DFT results

WPb2 (P6422), constrained to the WSn2 lattice; GGA-PBE; G_VRH 62.27 GPa; polycrystalline Young's modulus (Hill) 167.2 GPa; second-order elastic constant C11 270.2 GPa; second-order elastic constant C12 120.2 GPa; second-order elastic constant C13 127.9 GPa; second-order elastic constant C33 301.1 GPa
β-Sn3N4 (P63/m); r²SCAN; calculated smallest valence-to-conduction band gap at the same k-point 0.542 eV [expt.: Sn3N4 (γ, spinel, Fd-3m): band gap = 1.55 eV]
GaAlBSb3 (C2221); GGA-PBE; hole conductivity effective mass (directional harmonic mean) 0.112 m_e
AgZn (P4/mmm); LDA; density 9.882 g/cm3; ⟨dNN⟩ 2.665 Å; lattice parameter along the a axis 3.112 Å; unit-cell parameter c 3.006 Å; mean bond length between the Zn site and its 12 nearest neighbours 2.796 Å
h-BN, [11-20] axis strained uniaxially by +2.4%; LDA; atomic volume 9 Å³/atom [expt.: unstrained BN (P63/mmc): volume = 9.04 Å³/atom (diffraction)]
In2O (Pn-3m); GGA-PBE; near-Fermi-level density of states (DOS, window half-width ≈ 0.2 eV) 0.581 states/eV per atom; second-order elastic constant C11 56.83 GPa; second-order elastic constant C12 37.89 GPa; second-order elastic constant C44 -9.32 GPa
HfPtSe4 (P2/m); LAK; calculated energy band gap 0.4 eV
TiNBr (Cmmm), under an applied pressure of 6 GPa; GGA-PBEsol; near-Fermi-level density of states (DOS, window half-width ≈ 0.2 eV) 0.264 states/eV per atom
KAgBr2 (P-3m1), (0001) biaxial strain, ε = +0.75%; LDA; calculated energy band gap 2.0 eV
FePtNi2 (Pmmm); WC; magnetic moment per atom 1.1 μB/atom
CuO (P63/mmc), under an applied pressure of 4.5 GPa; PBE+D3(BJ); lattice parameter along the a axis 3.195 Å; unit-cell parameter c 15.65 Å; density 5.726 g/cm3; ⟨dNN⟩ 1.845 Å; d_min(Cu–first shell) 1.845 Å; longest Cu–neighbour distance in the first coordination sphere 1.846 Å [expt.: CuO (C2/c) at ambient pressure: density = 6.5 g/cm³ (298 K)]
InI (Cmcm); GGA-PBEsol; calculated smallest valence-to-conduction band gap at the same k-point 0.949 eV
hexagonal-diamond Ge (P63/mmc), (0001) biaxial strain, ε = +1.2%; LDA; atomic volume 22 Å³/atom [expt.: unstrained Ge (Fd-3m): volume = 22.64 Å³/atom (298 K, diffraction)]
Cs3ZnBr5 (I4/mcm); rSCAN; calculated smallest valence-to-conduction band gap at the same k-point 4.241 eV
Fe4Ni (Fmmm); GGA-PBEsol; longest Fe–neighbour distance in the first coordination sphere 2.424 Å
ZrTa5C6 (P-3m1); GGA-PBEsol; atomic volume 11 Å³/atom